DFT results

Formula  Space group  Case  observed  Functional  Result
ZrSnS4  -  sheet  -  WC  ionization energy 6.52 eV
SnSiO4  P21  +2% biaxial strain in the (001) plane  -  MACE-MPA-0+D3(BJ) (machine-learned potential)  ΔE vs. the undeformed cell 1.645 meV per atom; mean in-plane normal stress in the tension-positive convention 0.759 GPa
Cd3In2GeO8  Cm  -  -  r2SCAN  electron effective mass 0.19 mₑ
PdSe (palladium monoselenide)  F-43m, cubic  -  PdSe (P42/mbc): volume = 19.50 Å³/atom (153 K, diffraction)  r2SCAN  mean atomic volume 22.5 Å³/atom